First-principles data

PET-OMat-S (machine-learned potential) run on TiPdSi in No. 216 finished: average volume per atom = 17 Å³/atom
PET-OMAD-S (machine-learned potential) run on BaCaTi2O6 in No. 123, under uniaxial strain of +2% in the [001] direction finished: average volume per atom = 12 Å³/atom
SevenNet-0+D3(BJ) (machine-learned potential) run on Ga4Se3S in No. 156 finished: average volume per atom = 24 Å³/atom
PBEsol run on Pb2SbTaO6 in No. 38 finished: average volume per atom = 15 Å³/atom
PBEsol run on tetragonal Ruddlesden-Popper Sr3Hf2O7 in I4/mmm finished: average volume per atom = 14 Å³/atom
rVV10 run on WMo3O12 in No. 6, -1.2% (001) biaxial strain finished: average volume per atom = 13 Å³/atom
PBE run on SrScFeMnO6 in No. 146 finished: average volume per atom = 11 Å³/atom
PBE run on hexagonal Li3P finished: average volume per atom = 15 Å³/atom [experiment: volume 14.63 Å³/atom (167 K, diffraction)]